Computed values

Experimentally, Ag2SO4 (Fddd) has a formation enthalpy of -716 kJ/mol (298.15 K, evaluated thermochemical table). Calculations on orthorhombic Ag2SO4 with MACE-MPA-0 (machine-learned potential) yield a formation energy of -1.02 eV per atom.
Calculations on Zr5Ni3 (P4/mmm) with DFT-PBEsol yield a formation energy of -0.29 eV per atom.
Calculations on Na2NiZnO4 (P2/m) with DFT-PBEsol yield a formation energy of -1.25 eV per atom.
With DFT-r2SCAN, we obtain for Ta2MoGa (P4/mmm) a formation energy of -0.20 eV per atom.